orthorhombic tridymite (SiO2) [C2221], +1% biaxial strain in the (001) plane; PET-OMat-S (machine-learned potential); volume: 15.9 A^3/atom [observed: unstrained SiO2 (C2221): volume 15.08 Å³/atom (diffraction)]
ZnAg$_{2}$SiO$_{4}$ [Pc, No. 7], +1.5% biaxial strain parallel to (001); GGA-PBEsol; volume: 12.9 A^3/atom [observed: unstrained ZnAg2SiO4 (Pc): volume 12.98 Å³/atom (diffraction)]
CuSrLiClF$_{5}$ [P1, No. 1]; HSE; volume: 14.6 A^3/atom
SnCd$_{2}$Cs$_{4}$Si [Amm2, No. 38]; DFT-LDA; volume: 39.5 A^3/atom
AuPtCa$_{2}$P$_{2}$ [P$\bar{6}$m2, No. 187], +3% biaxial strain parallel to (001); SevenNet-0 (machine-learned potential); volume: 21.4 A^3/atom
AgCs$_{5}$Cl$_{4}$ [I4/mmm, No. 139], +1.6% uniaxial deformation along [001]; PBEsol+D3(BJ); volume: 40.6 A^3/atom
MoW [C2/m, No. 12]; GGA-PBEsol; volume: 15.5 A^3/atom
Ga$_{2}$Ti$_{5}$ZrN$_{2}$ [Amm2, No. 38]; HSE; volume: 14.0 A^3/atom